We ran PET-MAD-S 1.6 (machine-learned potential) on Sc₅Al₃N₈ (P3m1) and found that its shear modulus (Hill average) is 80.28 GPa, its Young's modulus (Hill average) is 207.6 GPa, its energy relative to the P-6m2 order with 75% unlike pairs is -24.34 meV/atom, its Poisson's ratio (Hill average) is 0.293, its longitudinal speed of sound in a polycrystal is 8.745 km/s and its transverse speed of sound in a polycrystal is 4.735 km/s.

We ran DFT-LDA on PbSnNF (Amm2) and found that its calculated band gap is 0.33 eV.

When Zr₂S₃Te (Pmn2₁) (lattice fixed to that of Mo₂S₃Te) is calculated with rev-vdW-DF2, the calculated band gap is 0.00 eV.

When ScGa₃C (Pm3̄m) is calculated with SCAN, the volume is 16.1 Å³ per atom.

We ran DFT (PBE) on GeSi2N4 (P21/m) (+2% biaxial strain in the (001) plane) and found that its lattice constant a is 7.949 Å, its lattice constant b is 3.045 Å, its lattice constant c is 7.776 Å, its density is 3.785 g/cm³, its mean distance to the nearest neighbour is 1.766 Å and its shortest distance from Ge to its first shell of neighbours is 1.843 Å.

When NiAl₂ (P3̄m1) (+1.5% isotropic strain within the (0001) plane) is calculated with DFT (PBEsol), the calculated band gap is 0.00 eV.

We ran DFT-LDA on AlBAs2 (C2/m) and found that its density of states within about 0.2 eV of the Fermi level is 0.110 states/eV per atom.

We ran PW91 on YAlN2 (P4/mmm) and found that its volume is 12.2 Å³ per atom.

We ran WC on dinickel germanide (Pnma) (-1% isotropic strain within the (100) plane) and found that its density of states within about 0.4 eV of the Fermi level is 0.469 states/eV per atom, its energy relative to the unstrained cell is 2.306 meV/atom and its mean in-plane stress, positive in tension is -3.290 GPa.

We ran WC on AgNiAsCl (R3m) and found that its density of states within about 0.2 eV of the Fermi level is 0.625 states/eV per atom and its mean Fermi velocity is 3.219 10⁵ m/s.

We ran DFT (PBEsol) on WMo₂Si₆ (C222) ((001) plane strained biaxially by -4.5%, remaining dimensions unchanged) and found that its energy relative to the unstrained cell is 104.3 meV/atom and its mean in-plane stress, positive in tension is -31.66 GPa.

We ran PET-OMat-S (machine-learned potential) on MnFe₄Pd₂Ni₃ (P4mm) and found that its shear modulus (Hill average) is 79.34 GPa, its Young's modulus (Hill average) is 206.8 GPa, its elastic constant C11 is 300.1 GPa, its elastic constant C12 is 63.02 GPa, its elastic constant C13 is 149.4 GPa and its elastic constant C33 is 257.4 GPa.

We ran DFT (PBEsol) on LiWO₂ (R3̄m) and found that its density is 10.35 g/cm³, its mean distance to the nearest neighbour is 2.071 Å, its lattice constant a is 2.757 Å, its lattice constant c is 16.29 Å and its mean distance from the W site to its 6 nearest neighbours is 2.136 Å.

We ran DFT (PBE) on titanium trialuminide (Pmm2) and found that its volume is 16.2 Å³ per atom.

We ran DFT-LDA on ZrVSiN (R3m) and found that its lattice constant a is 3.076 Å, its lattice constant c is 18.89 Å, its density is 5.930 g/cm³ and its mean distance to the nearest neighbour is 2.196 Å.

When TlPbI3 (Pm-3m) is calculated with rVV10, the hole mass (harmonic mean over directions) is 0.125 m_e.

When ZrAg (P4/nmm) (lattice fixed to that of TiAg) is calculated with r2SCAN meta-GGA (remark: doubtful), the density of states within about 0.2 eV of the Fermi level is 0.527 states/eV per atom and the mean Fermi velocity is 4.288 10⁵ m/s.

We ran DFT (PBEsol) on LiGdO2 (I41/amd) and found that its largest spin moment on one atom is 6.770 μB.

We ran DFT (PBEsol) on Ge₂Sc₂Se₂Te₃ (Cm) and found that its formation energy is -0.80 eV per atom.

We ran DFT (PBE) on V₂TaNbO₈ (C2/m) and found that its shortest distance from Nb to its first shell of neighbours is 2.001 Å and its longest distance from Nb to its first shell of neighbours is 2.017 Å.

We ran SevenNet-l3i5+D3(BJ) (machine-learned potential) on BaSrZrHfO₆ (Pmmm) (under 5 GPa pressure) and found that its volume is 14.1 Å³ per atom.

When niobium oxide diiodide (C2) (-1% uniaxial strain parallel to [001]) is calculated with PBE0@PBE, the calculated band gap is 2.26 eV. Experimentally, NbOI2 (C2) has an optical gap of 1.74 eV (nanostructure, 100 nm, optical absorption).

When MgZnO₂ (P4/mmm) is calculated with PET-OMAD-S (machine-learned potential) (remark: without LO-TO splitting), the highest zone-center phonon is 505 cm⁻¹.

When a 2D form of HfSn₂SSe₅ (ε_biax = +0.75% in plane) is calculated with DFT (PBEsol), the energy relative to the unstrained cell is 1.033 meV/atom and the mean in-plane stress, positive in tension is 0.571 N/m.